Calculated properties

As measured, unstrained SiO2 (C2/c) has a volume of 17.22 Å³/atom (diffraction). With Vashishta (force field), we obtain for monoclinic SiO$_2$ (silicon dioxide) (C2/c, #15) (ε$_{biax}$ = -0.75% in the (001) plane) a volume of 14 Å³/atom.
Calculations on orthorhombic Ru$_3$Ni (Cmc2$_1$, #36) (uniaxially strained by -3% along [001]) with DFT (PBE) yield a volume of 13 Å³/atom.
Calculations on PbC3 (P-4m2) with DFT (PBEsol) yield a volume of 12 Å³/atom.
With DFT (PBE), we obtain for SiGeO4 (Cmmm) (+3% uniaxial strain along [001]) a volume of 9 Å³/atom.
With GFN1-xTB (tight binding), we obtain for monoclinic ordered Ge$_{0.5}$Si$_{2.5}$N$_4$ (Pm, #6) (ε$_{biax}$ = -3.6% in the (100) plane) a volume of 11 Å³/atom.
When unstrained AlN (P63mc) is measured, the volume is 10.43 Å³/atom (diffraction). With MEAM (force field), we obtain for AlN (aluminium nitride) (ε$_{biax}$ = -1% in the (10$\bar{1}$0) plane) a volume of 10 Å³/atom.
With DFT (PBEsol), we obtain for Si3C2Ge (P3m1) (at 4 GPa) a volume of 13 Å³/atom.
With DFT (PBEsol), we obtain for hexagonal ordered Ru$_2$Ge$_{0.5}$Si$_{0.5}$ (P$\bar{6}$m2, #187) a volume of 13 Å³/atom.